Calculated properties

GGA-PBEsol run on CaTe in P63/mmc, at 1.5 GPa finished: calculated smallest direct gap = 1.702 eV
HSE run on AgNaSn2Br6 in No. 146 finished: calculated smallest direct gap = 3.539 eV
HSE run on Ba2Ag5LaSe5S in Cm, +1% biaxial strain in the (010) plane finished: calculated smallest direct gap = 2.048 eV
GGA-PBEsol run on V2MoO8 in No. 35, +2% uniaxial strain along [001] finished: calculated smallest direct gap = 1.361 eV
LDA run on Li2TlGaS4 in No. 82, on the lattice of Li2TlGaSe4 finished: calculated smallest direct gap = 1.428 eV
r2SCAN+rVV10 run on BaMg2P2 in I4/mmm finished: calculated smallest direct gap = 1.575 eV
mBJ run on alpha-SnS in No. 62, +1.2% biaxial strain in the (010) plane finished: calculated smallest direct gap = 1.689 eV; vs expt.: unstrained SnS (orthorhombic puckered-layer (Pmcn), Pnma): smallest direct gap = 1.28 eV (300 K, polarized reflection/transmission)
HISS run on Cs2SnHgBr6 in No. 148 finished: calculated smallest direct gap = 2.038 eV
rSCAN run on CdSnP2 chalcopyrite, +4.5% shear strain between [001] and [100] finished: calculated smallest direct gap = 0.637 eV; vs expt.: unstrained CdSnP2 (I-42d): band gap = 1.14 eV
r2SCAN+D3(BJ) run on SrZnO2 in No. 62, at 4 GPa finished: calculated smallest direct gap = 2.920 eV; vs expt.: SrZnO2 (Pnma): band gap = 3.95 eV (nanostructure, optical absorption edge)
HSE run on Cs2GeSeTe in No. 11 finished: calculated smallest direct gap = 1.730 eV
HSE run on La2CuPS5 in Ima2 finished: calculated smallest direct gap = 2.777 eV
r²SCAN run on Ba2MgF6 in No. 139, +0.75% biaxial strain in the (001) plane finished: calculated smallest direct gap = 7.748 eV
PBEsol+D3(BJ) run on Cd2GeSiAs4 in No. 82, at 3 GPa finished: calculated smallest direct gap = 0.362 eV
WC run on Au2SbAsS4 in No. 1 finished: calculated smallest direct gap = 1.518 eV
TM run on RbCN in No. 59, on the lattice of KCN finished: calculated smallest direct gap = 5.197 eV
mBJ run on InGaBAlP4 in No. 6, -3.6% uniaxial strain along [001] finished: calculated smallest direct gap = 1.226 eV
HSE06+D3(BJ) run on In3GaS4 in No. 160, on the lattice of In3GaSe4 finished: calculated smallest direct gap = 1.268 eV
DSH run on L21 TiFe2Ge finished: calculated smallest direct gap = 2.626 eV
GGA-PBEsol run on spinel ZnGa2O4, +1.5% uniaxial strain along [110] finished: calculated smallest direct gap = 2.599 eV
HISS+SOC run on In2Ga2P3As in No. 35, on the lattice of In2Ga2P3Sb finished: calculated smallest direct gap = 1.356 eV
HSEsol run on LaAgSeS in No. 156 finished: calculated smallest direct gap = 2.721 eV, hole mass (harmonic mean over directions) = 0.544 m_e, shear modulus (Hill average) = 15.49 GPa, Young's modulus (Hill average) = 42.68 GPa, elastic constant C11 = 101.6 GPa, elastic constant C12 = 40.16 GPa
GW (G0W0 from PBEsol) run on Li2ScAlO4 in No. 121 finished: calculated smallest direct gap = 7.227 eV
HSE run on LiHgBiF6 in No. 143, +1% uniaxial strain along [0001] finished: calculated smallest direct gap = 5.502 eV